DFT results

[PET-OMAD-S (machine-learned potential)] CdZnS2 [P3m1]: bulk modulus = 66 GPa
[PET-OMAD-S (machine-learned potential)] HgAl2Se4 [Fd-3m]: bulk modulus = 69 GPa [experimental value: HgAl2Se4 (defect chalcopyrite, I-4): bulk modulus 66 GPa (second-order Birch-Murnaghan fit, high-pressure X-ray diffraction)]
[r2SCAN+rVV10] ScY2AlO6 [P-6m2]: bulk modulus = 177 GPa
[PET-OMAD-S (machine-learned potential)] hexagonal-diamond Ge: bulk modulus = 60 GPa [experimental value: Ge (diamond, Fd-3m): bulk modulus 75 GPa (single crystal, adiabatic)]
[MACE-MPA-0 (machine-learned potential)] Ti2SnCN2 [P3m1]: bulk modulus = 199 GPa
[EAM (force field)] Fe4Co3 [R-3m]: bulk modulus = 136 GPa
[SevenNet-0 (machine-learned potential)] ordered Hf0.25Zr0.75N [Cmmm]: bulk modulus = 267 GPa
[SevenNet-0 (machine-learned potential)] Al3BN2As2 [Pmm2] (remark: doubtful: it relaxed to a cell whose proportions differ from the given one's by over 8%): bulk modulus = 116 GPa
[DFT-PBEsol] B2 ZnTi [Pm-3m]: bulk modulus = 126 GPa
[PET-OMat-S (machine-learned potential)] Mg2CdZn5Se8 [R3m]: bulk modulus = 51 GPa
[CHGNet 0.3.0 (machine-learned potential)] NbAs [I41md]: bulk modulus = 161 GPa [experimental value: bulk modulus 179.6 GPa (tetragonal, powder, 300 K, high-pressure XRD)]
[PET-MAD-S 1.6 (machine-learned potential)] Mg3GaP [Pm-3m]: bulk modulus = 45 GPa
[PET-OMAD-S (machine-learned potential)] ordered Ge0.9Si0.1 [R3m]: bulk modulus = 67 GPa
[PET-OMat-S (machine-learned potential)] In4GaAlN6 [P3m1]: bulk modulus = 134 GPa
[DFT-PBE] ordered InTe0.5S0.5 [R-3m]: bulk modulus = 47 GPa
[DFT-PBEsol] ZnCd3Te4 [P-43m]: bulk modulus = 44 GPa
[DFT-PBE] LaYAlScO6 [R3]: bulk modulus = 122 GPa
[DFT-r2SCAN] wurtzite GaP: bulk modulus = 88 GPa [experimental value: GaP (zincblende, F-43m): bulk modulus 87.4 GPa (EXAFS)]
[DFT-PBE] In2GaP2As [Imm2]: bulk modulus = 60 GPa
[DFT-PBEsol] Cd2PI [P3m1]: bulk modulus = 28 GPa
[MACE-MPA-0 (machine-learned potential)] B1 LaP: bulk modulus = 69 GPa [experimental value: bulk modulus 67 GPa]
[PBEsol+D3(BJ)] HgZn2SeTe2 [P3m1]: bulk modulus = 58 GPa
[BKS (force field)] low cristobalite (SiO2): bulk modulus = 22 GPa [experimental value: bulk modulus 16.4 GPa (Hill average of Brillouin-scattering elastic constants)]
[r2SCAN+rVV10] MgAl2HfO6 [P4/mmm]: bulk modulus = 225 GPa